DFT results

Formula	Space group	System	experiment	Method	Remark	Result
MgTaN$_2$	#166	-	-	PET-MAD-S 1.6 (machine-learned potential)	-	single-crystal elastic constant C44 112.5 GPa; polycrystalline Poisson's ratio ν (Hill average) 0.239; longitudinal acoustic velocity (polycrystalline average) 6.652 km s⁻¹; polycrystalline shear wave velocity 3.897 km s⁻¹; θ$_D$ from elastic constants 588.7 K
AlB2-type MgB2	P6/mmm	+1.5% shear strain between [1-100] and [11-20]	-	CHGNet 0.3.0 (machine-learned potential)	-	E$_{strained}$ − E$_{unstrained}$ 0.398 meV per atom; tangential stress 0.781 GPa
KLiO	#129	-	-	mBJ	doubtful	harmonic average of the effective mass of holes over crystal directions 3.008 m₀
Mo$_3$RhAl$_4$	#65	-	-	BEEF-vdW	-	average volume per atom 15.0 Å3/atom
Cs3Rb2AuSb2	R-3m	-	-	r2SCAN+D3(BJ)-ATM	-	average volume per atom 42.4 Å3/atom
TiOsIrAl	#216	-	-	r²SCAN	-	CBM effective mass 0.44 m₀
MnPt7	Fm-3m	-	-	GGA-PBEsol	not the ground state	average volume per atom 14.9 Å3/atom
chlorine	#64	at 4 GPa	-	BLYP+D3	-	wavenumber of the lowest-lying optical phonon at the Brillouin zone centre (negative if imaginary) 27.19 cm⁻¹
Pd$_3$Ag$_2$Sn	#10	-	-	HSE	-	calculated band gap 0.00 eV
ordered CdSe$_{0.2}$Te$_{0.8}$	#160	-	CdSe0.2Te0.8 (alloy, F-43m): band gap 1.43 eV (photoluminescence)	HSE	-	calculated band gap 1.23 eV
CdNbNi$_2$	#123	on the lattice of CdNbPt2	-	vdW-DF-C09	-	calculated band gap 0.00 eV
Mo$_3$Ag	#10	-	-	GGA-PBEsol	without LO-TO splitting	maximum zone-center phonon frequency (no LO-TO splitting) 237 cm⁻¹
CsAgPo	#129	-	-	r²SCAN	-	wavenumber of the lowest-lying optical phonon at the Brillouin zone centre (negative if imaginary) 16.34 cm⁻¹
B$_7$N$_5$P$_2$	#119	-	-	MACE-MPA-0 (machine-learned potential)	doubtful: it relaxed to a cell whose proportions differ from the given one's by over 8%	Hill shear modulus 172.7 GPa; Young's modulus (Voigt–Reuss–Hill average) 432.9 GPa; single-crystal elastic constant C11 513.6 GPa; single-crystal elastic constant C12 130.3 GPa; single-crystal elastic constant C13 215.1 GPa; single-crystal elastic constant C33 487.5 GPa
In$_3$SbSeS	#63	-	-	HSE	doubtful: the cell and its end members may not have kept one structure	E$_{mix}$ (ref. In$_3$SbSe$_2$ and In$_3$SbS$_2$, both I4/mmm) 0.486 meV per atom
MgTiIrZn	#216	-	-	optB88-vdW	without LO-TO splitting	maximum zone-center phonon frequency (no LO-TO splitting) 302 cm⁻¹
Sr2Pd	I4/mmm	-	-	SevenNet-l3i5 (machine-learned potential)	-	ΔE$_f$ -0.47 eV per atom
Zr$_3$SSe$_5$	#156	-	-	r2SCAN+D3(BJ)	-	wavenumber of the lowest-lying optical phonon at the Brillouin zone centre (negative if imaginary) 21.26 cm⁻¹
SrCaAu$_2$As$_2$	#44	-	-	PBEsol0	-	average volume per atom 22.9 Å3/atom
In$_5$AlSb$_4$As$_2$	#156	-	-	r2SCAN50	-	calculated min. direct gap 2.021 eV
Hf$_2$WAg	#123	-	-	PET-MAD-S 1.6 (machine-learned potential)	-	single-crystal elastic constant C44 73.44 GPa; polycrystalline Poisson's ratio ν (Hill average) 0.313; longitudinal acoustic velocity (polycrystalline average) 3.776 km s⁻¹; polycrystalline shear wave velocity 1.970 km s⁻¹; θ$_D$ from elastic constants 245.8 K
ZrHfGeS6	P3m1	on the lattice of ZrTiGeS6	-	rVV10	without LO-TO splitting	maximum zone-center phonon frequency (no LO-TO splitting) 367 cm⁻¹
Al$_4$N$_3$Sb	#6	-	-	GGA-PBEsol	-	D(E) averaged from about 0.2 eV below to about 0.2 eV above E$_F$ 0.210 states/eV per atom
Ac$_2$SeSBr$_2$	#115	-	-	GGA-PBEsol	-	average volume per atom 31.8 Å3/atom